According to DFT-r2SCAN, Mg2SSe in R3m, no. 160 has a calculated widest DOS gap near the Fermi level EF of 3.416 eV and a calculated energy gap between occupied and unoccupied states of 3.416 eV.
At the MACE-MPA-0 (machine-learned potential) level, Ti3Hf2C2N3 in Cm shows a Voigt–Reuss–Hill shear modulus of 176.1 GPa, a polycrystalline Young's modulus (Hill) of 432.8 GPa and a ν_VRH of 0.229.
According to Stillinger-Weber (force field), Cd2HgZn2Se3S2 in Cm, no. 8 has a volume of 25 Å3/atom.
According to RPBE+D3, Mg2BrCl3 in Cm, no. 8 (remark: doubtful: it includes the strain energy of another functional's geometry) has an excess enthalpy over a mechanical mixture of P-3m1 MgBr2 and P-3m1 MgCl2 of 6.292 meV/atom.
According to DFT-PBEsol, a (110)-cut slab of FeCo (thickness ≈ 8 Å, Mo substituted for the outermost Co) has an E_vac − EF of 4.9 eV.
At the DFT-r2SCAN level, Al (aluminium) in Fm-3m, no. 225 shows a volume of 16 Å3/atom. Experimentally, Al (Fm-3m) has a volume of 16.41 Å³/atom (diffraction).
According to DFT-PBE, GeTiO4 in P-42_1m, no. 113 has a volume of 10 Å3/atom.
According to PBE+D3(BJ), ZrTe2 (zirconium(IV) telluride) in P-3m1, no. 164 has a heat of formation of -0.9 eV per atom. In experiments on it, the formation enthalpy is -294.1 kJ/mol (powder, 298.15 K, fluorine combustion calorimetry).
At the r2SCAN+D3(BJ) level, Sb3GaSe2S2Te2 in Cm, no. 8 shows a ρ_calc of 5.558 g cm⁻³, an average nearest-neighbour interatomic distance of 2.645 Å, an a-axis length of 18.82 Å, a b-axis lattice constant of 3.966 Å, a cell parameter along the c axis of 7.325 Å and a lattice parameter β (conventional cell) of 94.55 degrees.
At the DFT-r2SCAN level, a (110)-oriented surface of η-AuSn4 in Ccce, no. 68 (t_film = 11.5 Å) (remark: doubtful) shows a N(E) within ~0.2 eV of EF of 0.389 states/eV per atom.
At the DFT (LDA) level, a nanosheet of RuFeBr6 in R3, no. 146 (2 ML) (remark: doubtful) shows a N(E) within ~0.2 eV of EF of 1.105 states/eV per atom, a spin polarisation of the electronic states near the Fermi level of 18.85 % and a highest spin magnetic moment among all atomic sites of 3.413 μB.
At the DFT-r2SCAN level, a neutral oxygen vacancy (V_O) (next to 2 Fe and 1 Sb) in FeSbO4 (ferric antimonate) in F222, no. 22 (36-atom supercell, elemental reference states) shows a ΔEf of 3.4 eV.